Calculations on C5Si3 in P3m1 (at 2 GPa) with DFT (PBE) yield a near-Fermi-level density of states (DOS, window half-width ≈ 0.2 eV) of 0.197 states/eV per atom.
With DFT-LDA, we obtain for monoclinic TiVSiGe in Pm, #6 (biaxially strained by +1.6% in the (010) plane) an atomic volume of 14.0 Å³ per atom.
With PET-OMat-S (machine-learned potential), we obtain for monoclinic ZrTi2GeO8 in P2, #3 ([010] axis strained uniaxially by +1.5%) an atomic volume of 12.3 Å³ per atom.
Calculations on YNbC2 in R-3m with PET-MAD-S 1.6 (machine-learned potential) yield a ΔE_f of -0.57 eV/atom.
Calculations on MoSi2-type Au2Al in I4/mmm (-3% uniaxial strain along [001]) with PBE+D3(BJ) yield a near-Fermi-level density of states (DOS, window half-width ≈ 0.2 eV) of 0.249 states/eV per atom, an average band velocity magnitude at E_F of 11.28 10⁵ m/s, a total energy per atom referenced to zero strain of 5.161 meV per atom and a tension-positive uniaxial stress of -2.925 GPa.
With PET-OMat-S (machine-learned potential), we obtain for CSi2 in P3m1 an atomic volume of 12.9 Å³ per atom.
With WC, we obtain for tetragonal EuAl4 in I4/mmm, #139 (remark: doubtful) a near-Fermi-level density of states (DOS, window half-width ≈ 0.2 eV) of 0.392 states/eV per atom and a spin polarization near the Fermi level of 30.12 %.
With revPBE, we obtain for monoclinic SnGe4C in C2, #5 an atomic volume of 21.9 Å³ per atom.
With DFT (PBE), we obtain for hexagonal barium titanium sulfide in P6_3/mmc, #194 (at 6 GPa) an a-axis length of 6.530 Å, a unit-cell parameter c of 5.659 Å, a mass per unit volume of 4.471 g/cm^3, an avg. NN distance r_NN of 2.575 Å, a min. S–1NN distance of 2.402 Å and a maximum distance from S to its first-shell neighbors of 2.402 Å. In the lab, BaTiS3 (P63/mmc) at ambient pressure shows a = 6.756, c = 5.798 Å (diffraction).
With SevenNet-0 (machine-learned potential), we obtain for rhombohedral Li2NbBiO6 in R-3, #148 (biaxially strained by +1.5% in the (0001) plane) a total energy per atom referenced to zero strain of 2.872 meV per atom and a mean in-plane stress σ_∥ (positive = tensile) of 2.595 GPa.
With DFT (PBEsol), we obtain for ScGa2Al2N5 in P1 an electron effective mass m* of 0.40 m_0.
Calculations on ScTlS2 in P63/mmc (-1% biaxial strain in the (10-10) plane) with r2SCAN meta-GGA yield a lowest zone-center optical phonon frequency (negative if imaginary) of 35.09 cm^-1, an ε_∞ (isotropic average) of 7.976 and a n_∞ (orientational average) of 2.824.
Calculations on hexagonal LaRu3Si2 in P6/mmm, #191 (biaxially strained by +1% in the (10-10) plane) with r2SCAN meta-GGA yield a near-Fermi-level density of states (DOS, window half-width ≈ 0.2 eV) of 0.880 states/eV per atom.
With DFT-LDA, we obtain for monoclinic ordered Mo0.5W0.5TiO4 in Cm, #8 a ΔE_f of -2.85 eV/atom.
With r2SCAN meta-GGA, we obtain for zinc-blende gallium(III) phosphide a hole effective mass (harmonic mean over directions) of 0.223 m_0, a G_H of 56.01 GPa, a VRH-averaged elastic modulus E of 139.3 GPa, a C11 of 143.0 GPa, a C12 of 64.07 GPa and a C44 of 70.84 GPa. Experimentally, it has a hole mass of 0.6 m_e (weighted average), a shear modulus of 55.3 GPa (isotropic average of measured elastic constants), a Young's modulus of 142 GPa, a C11 of 138.2 GPa (single crystal, 300 K), a C12 of 62.5 GPa (cubic, single crystal) and a C44 of 70.33 GPa (single crystal, 300 K).
With MACE-MPA-0 (machine-learned potential), we obtain for monoclinic FeZn5O6 in Cm, #8 a G_H of 33.29 GPa, a VRH-averaged elastic modulus E of 91.73 GPa, a Poisson's ratio (Hill) of 0.378, a longitudinal sound velocity v_l (polycrystalline) of 5.670 km/s, an isotropic aggregate V_S of 2.513 km/s and an elastic-constant Debye temperature T_D of 363.2 K.